{"compound": "Al3Sb2As", "space_group": "No. 63", "method": "HSE", "calculated band gap [eV]": 0.0}
{"compound": "Ga4AlSb5", "space_group": "No. 8", "system": "+1.6% (11-20) biaxial strain, out-of-plane dimension fixed", "method": "GGA-PBEsol", "calculated band gap [eV]": 0.0, "experiment": "Al0.2Ga0.8Sb (alloy, F-43m): band gap 0.94 eV (300 K, cast ingot, p-type 8.6e17 to 2.8e18 cm-3, optical)"}
{"compound": "HfO2", "space_group": "Pca21", "method": "AK13", "calculated band gap [eV]": 5.2, "experiment": "HfO2 (monoclinic, P21/c): band gap 5.8 eV"}
{"compound": "In3AlP4", "space_group": "No. 8", "method": "SCAN", "calculated band gap [eV]": 1.5, "experiment": "In3AlP4 (alloy, P63mc): band gap 2.05 eV (nanostructure, 300 K, cathodoluminescence)"}